{"compound": "KGdPdO3", "space_group": "C2/m", "system": "neutral Gd vacancy, 36-atom cell", "method": "DSH", "remark": "doubtful", "calculated widest gap in the density of states around EF [eV]": 1.355, "calculated highest occupied to lowest unoccupied eigenvalue gap [eV]": 1.244, "net spin magnetic moment per cell [μ_B]": 36, "max. atomic spin moment ms [μ_B]": 6.983}
{"compound": "Rb2CaThSe4", "space_group": "P2/m", "system": "neutral Th vacancy, 32-atom cell", "method": "HSE06", "calculated widest gap in the density of states around EF [eV]": 1.861, "calculated highest occupied to lowest unoccupied eigenvalue gap [eV]": 0.303, "net spin magnetic moment per cell [μ_B]": 4, "max. atomic spin moment ms [μ_B]": 0.715}
{"compound": "BaSnNb2O8", "space_group": "P-1", "method": "HSE06", "calculated widest gap in the density of states around EF [eV]": 5.908, "calculated highest occupied to lowest unoccupied eigenvalue gap [eV]": 5.908}
{"compound": "WMoS4", "system": "Sc_Mo in a sheet, substitution level 1/6", "method": "HSE06", "calculated widest gap in the density of states around EF [eV]": 1.007, "calculated highest occupied to lowest unoccupied eigenvalue gap [eV]": 0.000}
{"compound": "HgZnSSe", "space_group": "Pm, #6", "system": "Ga_Zn (site 1 of 3), substitution level 1/6", "method": "HSE06", "calculated widest gap in the density of states around EF [eV]": 0.636, "calculated highest occupied to lowest unoccupied eigenvalue gap [eV]": 0.000}
{"compound": "calcium nitride", "space_group": "C2/m, #12", "system": "Si_N (site 2 of 3), substitution level 1/12", "method": "HSE06", "calculated widest gap in the density of states around EF [eV]": 1.035, "calculated highest occupied to lowest unoccupied eigenvalue gap [eV]": 1.035, "net spin magnetic moment per cell [μ_B]": 1, "max. atomic spin moment ms [μ_B]": 0.384, "observed": "undoped Ca3N2 (α, anti-bixbyite, Ia-3): band gap = 1.55 eV"}
{"compound": "BaCu2O4", "space_group": "I41/a, #88", "system": "V_Ba (q = 0), periodic cell with 28 atoms", "method": "DD-r2SCANH", "calculated widest gap in the density of states around EF [eV]": 0.748, "calculated highest occupied to lowest unoccupied eigenvalue gap [eV]": 0.000, "net spin magnetic moment per cell [μ_B]": 2, "max. atomic spin moment ms [μ_B]": 0.230}
{"compound": "ScIn7N8", "space_group": "C2/m", "method": "HISS", "calculated widest gap in the density of states around EF [eV]": 2.078, "calculated highest occupied to lowest unoccupied eigenvalue gap [eV]": 2.078}
{"compound": "Ga6P4AsSb", "space_group": "Pm", "method": "DD-RSH-CAM", "calculated widest gap in the density of states around EF [eV]": 1.101, "calculated highest occupied to lowest unoccupied eigenvalue gap [eV]": 1.101}
{"compound": "Li2CaBr4", "space_group": "C2/m, #12", "system": "Cl_Br (3-fold site), substitution level 1/20", "method": "HSE06", "calculated widest gap in the density of states around EF [eV]": 5.953, "calculated highest occupied to lowest unoccupied eigenvalue gap [eV]": 5.953}
{"compound": "Mg2CdZn3O6", "space_group": "Pm, #6", "method": "DD-RSH-CAM", "calculated widest gap in the density of states around EF [eV]": 4.109, "calculated highest occupied to lowest unoccupied eigenvalue gap [eV]": 4.109}
{"compound": "cadmium cyanamide", "space_group": "R-3m, #166", "system": "vanadium substituting for Cd, with 25% vanadium", "method": "HSE12s", "calculated widest gap in the density of states around EF [eV]": 2.569, "calculated highest occupied to lowest unoccupied eigenvalue gap [eV]": 2.569, "net spin magnetic moment per cell [μ_B]": 3, "max. atomic spin moment ms [μ_B]": 2.680}
{"compound": "KH3Cu2P2O8F2", "space_group": "C2/m", "system": "neutral P vacancy, 36-atom cell", "method": "HSE06", "calculated widest gap in the density of states around EF [eV]": 1.821, "calculated highest occupied to lowest unoccupied eigenvalue gap [eV]": 1.561, "net spin magnetic moment per cell [μ_B]": 7, "max. atomic spin moment ms [μ_B]": 1.069}
{"compound": "wurtz-stannite copper zinc silicon sulfide", "system": "Sb_Si, substitution level 1/4", "method": "HSE06", "calculated widest gap in the density of states around EF [eV]": 1.062, "calculated highest occupied to lowest unoccupied eigenvalue gap [eV]": 0.669, "net spin magnetic moment per cell [μ_B]": 1, "max. atomic spin moment ms [μ_B]": 0.160, "observed": "undoped Cu2ZnSiS4 (wurtz-stannite, Pmn21): band gap = 2.99 eV (indirect, E perpendicular to c, extrapolated to 0 K)"}
{"compound": "Cs2MgMnCl6", "space_group": "I4/mmm", "method": "r2SCAN+rVV10", "calculated widest gap in the density of states around EF [eV]": 3.671, "calculated highest occupied to lowest unoccupied eigenvalue gap [eV]": 3.671}
{"compound": "RbLiAg2Br4", "space_group": "I222, #23", "system": "Au_Ag, substitution level 1/8", "method": "HSE06", "calculated widest gap in the density of states around EF [eV]": 3.029, "calculated highest occupied to lowest unoccupied eigenvalue gap [eV]": 3.029}
{"compound": "CaMg6ZnO8", "space_group": "P4/mmm", "method": "HSE06", "calculated widest gap in the density of states around EF [eV]": 4.510, "calculated highest occupied to lowest unoccupied eigenvalue gap [eV]": 4.510}
{"compound": "Zn3Se2Te", "space_group": "P3m1, #156", "system": "As_Se (site 1 of 4), substitution level 1/16", "method": "HSE06", "calculated widest gap in the density of states around EF [eV]": 1.667, "calculated highest occupied to lowest unoccupied eigenvalue gap [eV]": 0.000}
{"compound": "LaVO4", "space_group": "P21/c", "system": "Ce substituting for La, 1 in 4", "method": "r2SCAN", "calculated widest gap in the density of states around EF [eV]": 3.015, "calculated highest occupied to lowest unoccupied eigenvalue gap [eV]": 0.862, "observed": "undoped LaVO4 (monoclinic monazite, P21/c): band gap = 3.4 eV (powder, 300 K, diffuse reflectance)"}
{"compound": "CN", "space_group": "Pnnm, #58", "method": "LAK", "calculated widest gap in the density of states around EF [eV]": 4.373, "calculated highest occupied to lowest unoccupied eigenvalue gap [eV]": 4.373}
{"compound": "CrGaB2O6", "space_group": "R-3", "system": "Zn substituting for B, 1 in every 8 substituted", "method": "DD-r2SCANH", "calculated widest gap in the density of states around EF [eV]": 4.145, "calculated highest occupied to lowest unoccupied eigenvalue gap [eV]": 0.000, "net spin magnetic moment per cell [μ_B]": 11, "max. atomic spin moment ms [μ_B]": 2.902}
{"compound": "Bi2Sb2S3Te3", "system": "V_S (q = 0) (next to 1 Bi and 2 Sb) in a sheet, periodic cell with 20 atoms", "method": "r2SCAN", "calculated widest gap in the density of states around EF [eV]": 0.468, "calculated highest occupied to lowest unoccupied eigenvalue gap [eV]": 0.438}
{"compound": "silica", "space_group": "P212121, #19", "system": "Te_Si (site 1 of 2), substitution level 1/8", "method": "PBEsol", "remark": "doubtful: it relaxed to a cell whose proportions differ from the given one's by over 8%", "calculated widest gap in the density of states around EF [eV]": 3.692, "calculated highest occupied to lowest unoccupied eigenvalue gap [eV]": 3.692, "observed": "undoped SiO2 (quartz, P3121): band gap = 9.3 eV (single crystal, 298 K, indirect)"}
{"compound": "Mg3Cd2Zn3S8", "space_group": "Pm", "system": "neutral Zn vacancy (site 2 of 3), 32-atom cell", "method": "r2SCAN", "remark": "doubtful: the cell, or its vacuum, may be too small for this result", "calculated widest gap in the density of states around EF [eV]": 2.157, "calculated highest occupied to lowest unoccupied eigenvalue gap [eV]": 2.157}
{"compound": "zircon-type LuVO4", "space_group": "I41/amd", "system": "Cu substituting for V, 1 in 6", "method": "HSE06", "calculated widest gap in the density of states around EF [eV]": 2.652, "calculated highest occupied to lowest unoccupied eigenvalue gap [eV]": 1.556, "observed": "undoped LuVO4 (I41/amd): band gap = 3.8 eV (single crystal)"}
{"compound": "MgCdZn4Te6", "space_group": "Pmm2, #25", "system": "V_Te (q = 0) (site 5 of 6), periodic cell with 24 atoms", "method": "HSE06", "calculated widest gap in the density of states around EF [eV]": 1.896, "calculated highest occupied to lowest unoccupied eigenvalue gap [eV]": 1.896}
{"compound": "PZO", "space_group": "Imma, #74", "system": "V_O (q = 0) (site 1 of 2), periodic cell with 30 atoms", "method": "r2SCAN", "remark": "doubtful: the cells may differ in a second way, such as a distortion that only some of them made, so their differences needn't come from the stated change", "calculated widest gap in the density of states around EF [eV]": 1.540, "calculated highest occupied to lowest unoccupied eigenvalue gap [eV]": 1.070}
{"compound": "Cd3Ga2HfO8", "space_group": "P1", "system": "Al substituting for Cd (site 3 of 3), 1 in 6", "method": "HSE06", "calculated widest gap in the density of states around EF [eV]": 2.550, "calculated highest occupied to lowest unoccupied eigenvalue gap [eV]": 0.000}
{"compound": "Cd8SeTe7", "space_group": "R3m, #160", "system": "Cl_Te (site 5 of 7), with 3.57% chlorine", "method": "WC", "calculated widest gap in the density of states around EF [eV]": 0.283, "calculated highest occupied to lowest unoccupied eigenvalue gap [eV]": 0.000}
{"compound": "Na2In2SiS6", "space_group": "Cc, #9", "system": "B_Si, substitution level 1/4", "method": "HSE06", "calculated widest gap in the density of states around EF [eV]": 1.766, "calculated highest occupied to lowest unoccupied eigenvalue gap [eV]": 1.766, "net spin magnetic moment per cell [μ_B]": 1, "max. atomic spin moment ms [μ_B]": 0.269, "observed": "undoped Na2In2SiS6 (monoclinic, Cc): band gap = 3.27 eV"}
{"compound": "Ga5Al2As2Sb5", "space_group": "P1, #1", "method": "HSE06", "calculated widest gap in the density of states around EF [eV]": 0.827, "calculated highest occupied to lowest unoccupied eigenvalue gap [eV]": 0.827}
{"compound": "Ga2Al4N3P3", "space_group": "P3m1", "system": "neutral Cu interstitial, 48-atom cell", "method": "HSE06", "calculated widest gap in the density of states around EF [eV]": 0.252, "calculated highest occupied to lowest unoccupied eigenvalue gap [eV]": 0.000}